HISS predicts that Zr2TiIr2In3 in Amm2, #38 has a theoretical band gap of 0.0 eV.
HSE06 predicts that phosphorus substituting for nitrogen in Ba3ZnN2O in P4/mmm, #123 (1 out of 8) has a lattice constant a of 4.132 Å, a lattice constant c of 9.430 Å, a mean distance from the doped site to its nearest neighbour of 2.125 Å and a change in volume per atom of 4.290 %.
PBEsol gives ordered Ba0.5Sr0.5Au2 in P6/mmm, #191 a theoretical band gap of 0.0 eV.
PBEsol predicts that delafossite silver indium oxide has a theoretical band gap of 0.3 eV. Measurements on it find an optical gap of 2.1 eV (from a Tauc plot, at an unstated temperature, by diffuse reflectance, on a powder).
r2SCAN gives a neutral vacant cobalt site in Ta2Ru5Co in P4/mmm, #123 (32-atom supercell, referenced to the pure elements) a defect formation energy of 2.2 eV.
N12 predicts that a neutral vacant gallium site (site 1 of 7) in Ga7P3AsSb3 in Cm, #8 (42-atom supercell) has a theoretical gap between filled and empty levels of 0.000 eV.
r2SCAN predicts that ordered MgS0.5Te0.5 in P3m1, #156 has a volume of 28 Å³ per atom.
r2SCAN gives Li6AgPdGa4Al6 in P-62m, #189 a density of 4.102 g/cm³, a mean distance to the nearest neighbour of 2.668 Å, a lattice constant a of 7.425 Å, a lattice constant c of 5.907 Å, a mean distance from Pd to its 11 nearest neighbours of 2.711 Å and a mean distance from Ag to its 11 nearest neighbours of 2.746 Å.
HISS predicts that the EuCuGa3(100) surface in I4mm, #107 (film thickness 6.3 Å) (remark: not the ground state) has a net moment of 1.5 μB per atom.
HISS+SOC gives the (100) surface of KInTe2 in I4/mcm (12.8 Å film) an ionization potential of 5.9 eV.
PET-OMat-S+D3(BJ) (machine-learned potential) gives CdSiSbAs in I2_12_12_1, #24 a volume of 27 Å³ per atom.
HISS gives the rhombohedral strontium uranate(11-20) surface (film thickness 7.8 Å) a theoretical smallest direct gap of 4.360 eV.
MS0 gives antimony substituting for silicon in CaAlSi in I4_1md, #109 (1 out of 10) (remark: doubtful: it includes the strain energy of another functional's geometry) a substitution energy of -0.1 eV.
PET-OMat-S (machine-learned potential) predicts that Sr2Rh4ZnSn3 in P-4m2, #115 has an elastic constant C44 of 27.78 GPa and a Poisson's ratio (Hill average) of 0.364.
PBEsol gives Ge substituting for Sn in TiV5Sn2 in P-4m2 (1 in 8) a density of states within about 0.4 eV of the Fermi level of 1.354 states/eV per atom.
HSE06 predicts that the Ag2GaS3(010) surface in Cc, #9 (film thickness 17.9 Å) (remark: doubtful: it includes the strain energy of another functional's geometry) has a surface energy of 0.4 J/m².
r2SCAN predicts that the Pd6Ge2Sb(10-10) surface in P-62m, #189 (film thickness 12.3 Å) has a mean distance to the nearest neighbour of 2.519 Å, a distance between the film's outermost nuclei of 10.34 Å and a shortest distance between two atoms of 2.430 Å.
HSE06 predicts that the ordered AlP0.4As0.4Sb0.2(11-20) surface in R3m, #160 (film thickness 6.0 Å) has an ionization potential of 5.5 eV.
HISS gives PtAg3 in R-3m, #166 a theoretical band gap of 0.0 eV.
r2SCAN gives Ca2Nb3O8 in C2/m, #12 a lattice constant a of 11.69 Å, a lattice constant b of 6.126 Å and a lattice constant c of 5.189 Å.
SevenNet-l3i5 (machine-learned potential) gives rutile magnesium fluoride in P4_2/mnm, #136 a volume of 11 Å³ per atom. Experimentally, it has a volume of 10.88 Å³/atom (diffraction).
r2SCAN predicts that ordered Pb3SnTe0.5S1.5Se2 in Cm, #8 has an energy of mixing from Pb3SnS2Se2 and Pb3SnTe2Se2 in the R-3m structure of 5.676 meV/atom.
r2SCAN+SOC predicts that the HfPd2Ag(110) surface in P4/mmm, #123 (film thickness 4.8 Å) has a work function of 4.2 eV.
r2SCAN predicts that MgAu4CuAl2 in R-3m, #166 has a lattice constant a of 4.474 Å and a lattice constant c of 21.96 Å.